First-principles data

1. scheelite calcium tungstate, under 6 GPa pressure: r2SCAN+rVV10 average volume per atom 12 Å³ per atom [measured: CaWO4 (I41/a) at ambient pressure: volume 13.04 Å³/atom (298 K, diffraction)]
2. NaSc2CuO4 (sodium scandium copper oxide) (C2/m): SevenNet-0 (machine-learned potential) average volume per atom 13 Å³ per atom
3. Cd2SSe (P-4m2), +3% (001) biaxial strain: RPBE average volume per atom 29 Å³ per atom
4. Mg2Zn2S2SeTe (P1): PET-OMat-S (machine-learned potential) average volume per atom 25 Å³ per atom
5. Y3CF5 (P-62m), under 2 GPa pressure: r2SCAN average volume per atom 14 Å³ per atom
6. NbMoN2 (niobium molybdenum nitride) (P63/mmc), uniaxially strained by +1.6% along [0001]: PBE average volume per atom 11 Å³ per atom
7. lanthanum tantalate (P-4m2), under 4.5 GPa pressure: SevenNet-0 (machine-learned potential) average volume per atom 12 Å³ per atom [measured: LaTaO4 (Cmc21) at ambient pressure: volume 13.70 Å³/atom (diffraction)]
8. Hg2SeTe (P-4m2), uniaxially strained by -3% along [001]: revTPSS average volume per atom 33 Å³ per atom
9. cooperite (platinum(II) sulfide): rev-vdW-DF2 average volume per atom 19 Å³ per atom [measured: volume 18.36 Å³/atom (diffraction)]
10. Sc4BN5 (C2/m): PET-MAD-S 1.6 (machine-learned potential) average volume per atom 10 Å³ per atom
11. In2GaBN4 (Pm): PBEsol average volume per atom 12 Å³ per atom
12. BaSr2Pb3O9 (barium strontium lead oxide) (P4/mmm): SevenNet-l3i5 (machine-learned potential) average volume per atom 16 Å³ per atom
13. Y3Sc4AlN8 (Pm): PBE average volume per atom 13 Å³ per atom
14. Al4SbPS3 (P-6m2): PBE average volume per atom 21 Å³ per atom
15. Ni3Ag3Sn2 (P-4m2), -2% biaxial strain in the (110) plane: PET-OMat-S (machine-learned potential) average volume per atom 16 Å³ per atom
16. khatyrkite (Al2Cu): SevenNet-0 (machine-learned potential) average volume per atom 15 Å³ per atom [measured: volume 14.96 Å³/atom (diffraction)]